Q: What does MS-PBEl give for Li₄CaSb₂ (space group R3̄m)?
A: The hole mass (harmonic mean over directions) is 0.294 m_e.

Q: What does mTASK give for Mg₃Mn₂HgSe₆ (space group P3m1) (lattice fixed to that of Mg₃Mn₂HgS₆)?
A: The calculated band gap is 1.98 eV.

Q: What does MACE-MPA-0 (machine-learned potential) give for Mg₂OsRuO₈ (space group P2)?
A: The formation energy is -1.66 eV per atom.

Task: estimate the DFT-r2SCAN result for Mg₂Cd₃S₅ (space group Imm2).
Answer: static dielectric constant 7.8

Task: estimate the r2SCANh result for RbCd4P2As (space group R-3m).
Answer: volume 25.9 Å³ per atom

Task: estimate the PET-OMAD-S (machine-learned potential) result for In₅B₂AsSb₆ (space group R3m).
Answer: formation energy 0.23 eV per atom

Task: estimate the MACE-MPA-0 (machine-learned potential) result for Li₂BaHfO₄ (space group I4̄2m) (lattice fixed to that of Li₂BaTiO₄).
Answer: lowest optical phonon at the zone centre (negative if imaginary) 127.8 cm⁻¹

Task: estimate the DFT-PBEsol result for NaZr₂AsTe₂ (space group R3̄m) (remark: without LO-TO splitting).
Answer: highest zone-center phonon frequency 254 cm⁻¹

Q: What does DFT-HSE06 give for KInTe₂ (space group I4/mcm)?
A: The calculated band gap is 1.69 eV.

Q: What does DFT (LDA) give for Mg₆TiNb₂Pb₃ (space group C2/m)?
A: The calculated band gap is 0.00 eV.

Q: What does SevenNet-0 (machine-learned potential) give for CaLaPt₂As₂ (space group P3̄m1)?
A: The volume is 22.3 Å³ per atom.

Q: What does DFT-PBEsol give for Ca3SiO5 (space group P-43m) (remark: without LO-TO splitting)?
A: The highest zone-center phonon frequency is 913 cm⁻¹.

Q: What does mBJ give for IrPSe (space group P2₁3)?
A: The mean electron effective mass is 0.68 electron masses.

Q: What does vdW-DF3-opt1 give for Pt7Te (space group Fm-3m)?
A: The density of states within about 0.2 eV of the Fermi level is 1.403 states/eV per atom, the shear modulus (Hill average) is 28.43 GPa, the Young's modulus (Hill average) is 81.98 GPa, the elastic constant C11 is 262.1 GPa, the elastic constant C12 is 221.8 GPa and the elastic constant C44 is 35.76 GPa.

Task: estimate the optB88-vdW result for Cu3Cd (space group Pm-3m) (remark: doubtful).
Answer: mean Fermi velocity 11.31 10⁵ m/s

Q: What does DFT-r2SCAN give for CaAg3Ga (space group I4mm)?
A: The formation energy is -0.21 eV per atom.

Q: What does MS-PBEl give for quaternary Heusler MnCoNiSn (space group F4̄3m)?
A: The density of states within about 0.2 eV of the Fermi level is 0.295 states/eV per atom, the mean Fermi velocity is 6.296 10⁵ m/s, the spin polarisation near the Fermi level is 13.78 % and the largest spin moment on one atom is 3.777 μB.

Q: What does LDA+SOC give for TiAg (space group Pmma) ((010)-plane biaxial strain: +2.4%)?
A: The calculated band gap is 0.00 eV.

Q: What does DFT-HSE06 give for Ga4NP2Sb (space group Pmm2)?
A: The calculated band gap is 0.00 eV.

Q: What does DFT-PBEsol give for YMn₂GeSi (space group I4mm)?
A: The lowest optical phonon at the zone centre (negative if imaginary) is 158.3 cm⁻¹.

Q: What does DFT-r2SCAN give for Hf₂Zr₃In (space group P4/mmm)?
A: The formation energy is -0.12 eV per atom.

As measured, PtO2 (P-3m1) has a highest zone-centre phonon of 560 cm⁻¹ (α, Eg, highest of Raman-active modes only, Raman scattering).
Task: estimate the DFT (LDA) result for CdI2-type platinum(IV) oxide (remark: without LO-TO splitting).
Answer: highest zone-center phonon frequency 580 cm⁻¹

Task: estimate the mBEEF result for ScBiO₃ (space group Cc).
Answer: calculated band gap 3.04 eV

Task: estimate the DFT (LDA) result for PbB₂ZrSO₅ (space group P1).
Answer: volume 13.3 Å³ per atom

Task: estimate the HISS result for NbFe₄Au (space group F4̄3m).
Answer: calculated band gap 0.00 eV

Task: estimate the PBEsol+DMFT result for TaRhPt (space group P63/mmc) (on the lattice of TaRhCo).
Answer: largest lasting moment of a d shell in the paramagnet 0.075 μB, largest instantaneous moment of a d shell 1.223 μB and mass enhancement of the quasiparticles 1.075

Task: estimate the DFT-r2SCAN result for Cd3Pd (space group I4/mmm).
Answer: density 9.935 g/cm³, mean distance to the nearest neighbour 2.923 Å, lattice constant a 4.134 Å, lattice constant c 8.678 Å and mean distance from the Cd site to its 12 nearest neighbours 2.972 Å

Q: What does DFT-r2SCAN give for Ba₃In₂As₄ (space group C2/c)?
A: The mean electron effective mass is 0.18 electron masses.

Task: estimate the r2SCAN-L result for VCr₇ (space group I4/mmm).
Answer: volume 11.5 Å³ per atom

Task: estimate the DFT-r2SCAN result for Ga₂BNSb₂ (space group Imm2).
Answer: density of states within about 0.2 eV of the Fermi level 0.362 states/eV per atom

Q: What does r2SCAN+D3(BJ)-ATM give for LiAgSc2S4 (space group I-4)?
A: The static dielectric constant is 8.0.

Measurements on ZrB2 (P6/mmm) find a volume of 10.18 Å³/atom (diffraction).
Q: What does DFT-HSE06 give for AlB2-type zirconium boride?
A: The volume is 10.2 Å³ per atom.